| formula | space group | theory | volume [Å³/atom] | observed |
|---|---|---|---|---|
| C11H8FNO | P-1 | r2SCAN+rVV10 | 9 | volume = 10.22 Å³/atom (293 K, diffraction) |
| Nb-Fe-Ga compound Nb4FeGa | P4/mcc, No. 124 | DFT-r2SCAN | 17 | - |
| Ta-Nb compound TaNb9 | P4/mmm, No. 123 | DFT-r2SCAN | 18 | - |
| Sn2TeSe | R3m | r2SCAN+rVV10 | 31 | - |
| Ti-Fe-Al compound TiFeAl2 | P4/mmm, No. 123 | DFT-r2SCAN | 14 | - |
| NbV3Ru2 | Cmmm | DFT-r2SCAN | 14 | - |
| chromium rhodium tantalum oxide CrRhTaO6 | P42nm, No. 102 | r2SCAN+U | 11 | - |
| Ti-Co compound TiCo5 | Cmmm, No. 65 | DFT-r2SCAN | 11 | - |
| NiMnAsO6 | P-31c, No. 163 | r2SCAN+U | 10 | - |
| Ca-Zr-Ir compound CaZrIr | P4/nmm, No. 129 | DFT-r2SCAN | 25 | - |
| V-Mo compound V8Mo3 | C2/m, No. 12 | DFT-r2SCAN | 14 | - |
| ZnCrPuO6 | P-31c | DFT-r2SCAN | 11 | - |